## LaPtH3 [P-6m2]
r2SCAN results
E_f: -0.58 eV atom⁻¹

## Rb3Co2O5 [Cm]
r²SCAN+U results
E_f: -1.38 eV atom⁻¹

## ZnCo2O3 [Cc]
r2SCAN results
transport spin polarization for the optimal current direction: 0.0 %
max. AM spin splitting: 0.00 eV
average altermagnetic spin splitting: 0.000 eV
energy of the lowest non-altermagnetic order relative to the lowest altermagnetic order: -0.2 meV per magnetic atom

## Eu4As2O [I4/mmm]
r²SCAN+rVV10 results
G: 36.2 GPa
modulus of elasticity in tension: 90 GPa

## NaF2 [I4/mmm]
HSE06 results
calculated VBM–CBM gap: 3.53 eV

## Ba2LaBiO6 [I4/m]
HSE06 results
calculated smallest direct gap: 3.96 eV
mass per unit volume: 7.07 g/cm3
energy above the convex hull of competing phases: -67 meV atom⁻¹
experimental value: Ba2LaBiO6 (C2/m): band gap 1.6 eV (optical absorption)

## bismuth scandium oxide (BiScO3) [R3c]
r²SCAN+rVV10 results
mass per unit volume: 7.41 g/cm3
energy above the convex hull of competing phases: 20 meV atom⁻¹
cohesive energy: 5.65 eV atom⁻¹

## Lu2(CN2)3 [R32]
PBE results
magnetic moment: 0.00 μB per atom

## Rb2PdCl4 [I4/mmm]
r2SCAN results
max. atomic moment: 0.12 μ_B
saturation magnetisation μ_0M_s: 0.01 T
spin polarization ratio at the Fermi energy (absolute value): 11 %

## CaFeVO5 [P-1]
r²SCAN+U results
E_f: -2.51 eV atom⁻¹

## Th3Pd3As4 [I-43d]
HSE06 results
calculated VBM–CBM gap: 1.44 eV

## BaYbP2O6 [P312]
HSE06 results
calculated smallest direct gap: 2.33 eV